Simulation summary

Formula	Space group	Case	Functional	Remark	Result	lab value
CaMg5AlIn	C2/c, no. 15	-	PET-MAD-S 1.6 (machine-learned potential)	-	volume 23.8 Å³ per atom	-
RhCoZnAl	F-43m, no. 216	(110) face, slab thickness = 6.2 Å	HSE12s	-	highest spin moment of any atom 1.946 μ_B	-
RhPt2Zn	I4/mmm	(100) surface, 7.7 Å film	HSEsol	doubtful: it includes the strain energy of another functional's geometry	surface energy 2.24 J/m2	-
Ti2Co3Ge	P6_3/mmc, no. 194	-	HSE06 hybrid DFT	-	DOS near E_F (about ±0.4 eV) 0.605 states/eV per atom	-
SnZr2MoS8	C2/m, no. 12	Zr_i[0], supercell size: 24 atoms, reference: pure elements	TPSS	doubtful: it includes the strain energy of another functional's geometry	formation enthalpy -3.34 eV	-
V2Ti2O7	C2/m, no. 12	-	r2SCAN meta-GGA	-	highest spin moment of any atom 1.628 μ_B	-
Pd13Ni2	P-1, no. 2	-	MEAM (force field)	without LO-TO splitting	top zone-centre optical mode 203 cm^-1	-
Fe3Co4	I4/mmm	neutral Co vacancy (14-fold site), 35-atom cell	r2SCAN+rVV10	-	DOS near E_F (about ±0.4 eV) 0.394 states/eV per atom; spin polarisation near the Fermi level -34.42 %; net magnetic moment of the simulation cell (spin only) 78.38 μ_B; highest spin moment of any atom 3.098 μ_B	-
In6P5As	C2	-	DD-PBE0	-	computed largest energy gap near the Fermi level 0.964 eV; computed ε(lowest unoccupied) − ε(highest occupied) 0.964 eV	-
TaNbNi	Fddd	(010) surface, 4.2 Å film	r2SCAN meta-GGA	-	workfunction 4.06 eV	-
TiMo3S6Se2	Pm	neutral Mo vacancy (site 3 of 3), 24-atom cell, from the pure elements	PET-OMAD-S (machine-learned potential)	doubtful: it includes the strain energy of another functional's geometry	formation enthalpy 5.98 eV	-
FeB-type zirconium monosilicide	-	(110) face, slab thickness = 6.6 Å	DFT-LDA	-	workfunction 4.16 eV	-
Zr3AlC	Cmcm, no. 63	-	HSE12s	-	DOS near E_F (about ±0.4 eV) 0.523 states/eV per atom	-
Ba4ZnAl	P4/mmm	neutral Al interstitial, 24-atom cell	r2SCAN meta-GGA	-	largest atomic shift in the host crystal 2.600 Å	-
Co2Ni2InSb	P-6m2	-	PBEsol+DMFT	not the ground state	largest local d moment surviving at long times in the paramagnet 0.700 μ_B; highest instantaneous on-site magnetic moment of the d electrons 1.527 μ_B	-
Au5Cu	Cmmm, no. 65	-	SOGGA	-	DOS near E_F (about ±0.2 eV) 0.274 states/eV per atom	-
fergusonite yttrium niobate	C2/c, no. 15	-	optB88-vdW	-	computed largest energy gap near the Fermi level 3.644 eV; computed ε(lowest unoccupied) − ε(highest occupied) 3.644 eV	band gap = 4.1 eV (powder, absorption edge and luminescence excitation)
scheelite-type barium molybdate	I4_1/a, no. 88	Rh_Mo, substituted fraction x = 1/4	r2SCAN meta-GGA	-	computed largest energy gap near the Fermi level 1.099 eV; computed ε(lowest unoccupied) − ε(highest occupied) 0.276 eV	undoped BaMoO4 (scheelite, I41/a): optical gap = 4.47 eV (powder, ball-milled 30 min at 850 rpm, crystallite size 27 nm, UV-Vis absorption)
MgSi2O5	Cmcm	(001) surface, 14.4 Å film	HSE12s	-	CBM depth below vacuum 3.14 eV	-
CoAgAl	I4mm, no. 107	-	HSE06 hybrid DFT	-	DOS near E_F (about ±0.2 eV) 0.289 states/eV per atom; mean magnitude of the group velocity on the Fermi surface 7.407 10⁵ m/s	-
Ti3Cu2Al4	C2/m, no. 12	-	optB88-vdW	-	DOS near E_F (about ±0.2 eV) 0.640 states/eV per atom	-
Ba2Ga3Sn	Pmm2, no. 25	Sn_Ga[0] (next to 2 Ga and 1 Sn), supercell size: 24 atoms, reference: pure elements	DFT (PBEsol)	-	formation enthalpy -0.17 eV	-
Pd2CuIn	I4/mmm, no. 139	-	DFT (PBEsol)	-	second-order elastic constant C13 147.6 GPa; second-order elastic constant C33 200.2 GPa; second-order elastic constant C44 80.20 GPa; ν_VRH 0.353; longitudinal sound velocity v_l (polycrystalline) 4.645 km s⁻¹; transverse acoustic velocity v_T in polycrystalline form 2.213 km s⁻¹	-
Nb2MnSi2	P4/mbm	-	DFT (PBEsol)	not the ground state	total magnetic moment per atom 0.46 μ_B/atom	-